HSEsol gives zircon-type cerium vanadate a spin magnetic moment of Ce of 0.94 Bohr magnetons. Experimentally, ZrAl3 (I4/mmm) has a = 4.014, c = 17.315 Å (powder X-ray diffraction). BLYP predicts that tetragonal zirconium trialuminide has a lattice parameter a of 4.058 Å and a cell length c of 17.586 Å. Experiment gives CdS (P63mc) a zone-centre LO phonon of 306 cm⁻¹ (wurtzite). r2SCAN meta-GGA gives wurtzite cadmium sulphide [P6_3mc, no. 186] a maximum phonon frequency at Γ with the non-analytical term correction of 295 cm^-1. HSEsol gives wulfenite (lead molybdate) an electronic dielectric constant of 4.72. Measurements on Cu2CdSnSe4 (I-42m) find a volume of 24.26 Å³/atom (diffraction). HSE06 hybrid DFT gives stannite-type copper cadmium tin selenide a volume per atom of 24.8 Å³/atom. Experimentally, InN (P63mc) has a = 3.545, c = 5.703 Å (wurtzite, 298 K). r2SCAN meta-GGA predicts that wurtzite indium nitride [P6_3mc, no. 186] has a lattice parameter a of 3.553 Å and a cell length c of 5.732 Å. As measured, Sc (P63/mmc) has a = 3.3 Å (hcp, 298 K). HSE06 hybrid DFT gives hcp scandium [P6_3/mmc, no. 194] a lattice parameter a of 3.294 Å and a cell length c of 5.340 Å. Experimentally, Tm2CdS4 (Fd-3m) has a = 11.1 Å (spinel). DFT (PBEsol) predicts that Tm2CdS4 [Fd-3m] has a lattice parameter a of 11.015 Å. When CdSnAs2 (I-42d) is measured, the formation enthalpy is -60.7 kJ/mol, or -0.157 eV/atom. vdW-DF3-opt2 gives chalcopyrite cadmium tin arsenide [I-42d, no. 122] an E_form of -0.10 eV/atom. When AlHfAu2 (Fm-3m) is measured, a = 6.55 Å (Cu2AlMn type, from two-phase alloy of this nominal composition, X-ray powder diffraction). SCAN predicts that AlHfAu2 [Fm-3m, no. 225] has a lattice parameter a of 6.509 Å. In the lab, ZnO (P63mc) shows a shear modulus of 47 GPa, a Young's modulus of 123 GPa (298 K, isotropic average from single-crystal elastic constants), a Poisson's ratio of 0.358 (single crystal), a C11 of 209.7 GPa (zincite, single crystal, 298 K), a C12 of 121.1 GPa (single crystal) and a C13 of 105.1 GPa (single crystal, 300 K). HSE06+D3 predicts that wurtzite zinc oxide [P6_3mc, no. 186] has a G (polycrystalline average) of 44.3 GPa, an aggregate Young's modulus of 121 GPa, a Poisson coefficient ν in the isotropic approximation of 0.368, an elastic stiffness coefficient c11 of 217 GPa, an elastic stiffness coefficient c12 of 131 GPa and an elastic stiffness coefficient c13 of 114 GPa. LC-ωPBE gives CdNa2Ge2Se6 [Cc, no. 9] (on the r2SCAN+rVV10 structure) a calculated smallest direct gap of 7.11 eV. When LaCuOS (P4/nmm) is measured, a = 3.999, c = 8.522 Å (polycrystal, X-ray diffraction). HSE06+D3 gives LaCuOS (lanthanum copper oxysulfide) [P4/nmm, no. 129] a lattice parameter a of 3.931 Å and a cell length c of 8.328 Å. Measurements on AlSb (F-43m) find a volume of 28.86 Å³/atom (diffraction). LAK predicts that AlSb (aluminum antimonide) [F-43m, no. 216] has a volume per atom of 30.8 Å³/atom. RPBE gives rutile-type zinc fluoride (remark: the highest polar mode's) a ν_TO(Γ) of 317 cm^-1. Experiment gives CaF2 (Fm-3m) a longitudinal speed of sound of 6.674 km/s (fluorite, 295.5 K, Hill average of single-crystal constants, pulse ultrasonic), a transverse speed of sound of 3.67 km/s (295.5 K, Hill average of single-crystal constants) and a Debye temperature of 470 K (calorimetric, fit at T near theta/2). DFT (PBEsol) predicts that α-calcium fluoride has a longitudinal velocity of sound of 6.61 km/s, a speed of sound (shear) of 3.59 km/s and a θ_Debye of 499 K. r2SCAN meta-GGA gives Ag2KSbS4 [I-42m, no. 121] an E_form of -0.49 eV/atom. When Sc5Si3 (P63/mcm) is measured, a = 7.861, c = 5.812 Å (Mn5Si3 type). r2SCAN+D3 gives Sc5Si3 [P6_3/mcm, no. 193] a lattice parameter a of 7.848 Å and a cell length c of 5.786 Å. Experimentally, TiB (Pnma) has a formation enthalpy of -160.2 kJ/mol (orthorhombic, 298 K). optB86b-vdW gives FeB-type titanium monoboride an E_form of -0.86 eV/atom. B3LYP gives FeAl2O4 (iron aluminate) [Fd-3m, no. 227] (remark: in its own antiferromagnetic order) a net magnetic moment μ of 0.00 μ_B/atom. BLYP predicts that zircon-type yttrium phosphate has an E_form of -3.07 eV/atom. MS2 gives chromium aluminum carbide MAX phase [P6_3/mmc, no. 194] a volume per atom of 11.2 Å³/atom. DFT-LDA gives AgGdGe [P-62m, no. 189] an E_form of -0.71 eV/atom. Experiment gives Bi2Se3 (R-3m) a formation enthalpy of -33.5 kcal/mol, or -0.291 eV/atom (298 K, high-temperature calorimetry). BEEF-vdW predicts that rhombohedral bismuth(III) selenide [R-3m, no. 166] has an E_form of -0.39 eV/atom. G₀W₀@r2SCAN predicts that yellow-phase cesium tin iodide [Pnma, no. 62] (on the r2SCAN+rVV10 structure) has a calculated VBM–CBM gap of 3.37 eV. In experiments on Co2Si (Pnma), a = 4.918, b = 3.738, c = 7.109 Å (diffraction, on the paper's own axes). vdW-DF3-opt2 gives alpha-dicobalt silicide a lattice parameter a of 4.851 Å, a b lattice parameter of 3.690 Å and a cell length c of 7.009 Å. When BP (F-43m) is measured, the Debye temperature is 985 K. BLYP gives zinc-blende BP [F-43m] a longitudinal velocity of sound of 11.2 km/s, a speed of sound (shear) of 7.46 km/s and a θ_Debye of 1054 K. HSEsol gives Ga2Ru [Fddd, no. 70] a volume per atom of 13.6 Å³/atom. When Cu3BiS3 (P212121) is measured, a = 6.716, b = 7.723, c = 10.395 Å (diffraction, on the paper's own axes). revTPSS predicts that wittichenite Cu3BiS3 (remark: it relaxed far from the starting structure) has a lattice parameter a of 6.269 Å, a b lattice parameter of 7.448 Å and a cell length c of 10.545 Å. In experiments on Mg2Si (Fm-3m), the Debye temperature is 578 K (from elastic constants, from measured elastic constants). SCAN predicts that antifluorite magnesium silicide has a longitudinal velocity of sound of 7.99 km/s, a speed of sound (shear) of 5.08 km/s and a θ_Debye of 603 K. Measurements on Ta2Rb3AsS11 (Cc) find an optical gap of 2.21 eV (powder, electronic absorption spectroscopy). G₀W₀@PBE gives Ta2Rb3AsS11 [Cc, no. 9] (on the r2SCAN+rVV10 structure) a calculated smallest direct gap of 3.17 eV. r2SCAN meta-GGA gives Os2Si3 (osmium sesquisilicide) [Pbcn, no. 60] a cohesive energy E_coh of 6.46 eV/atom.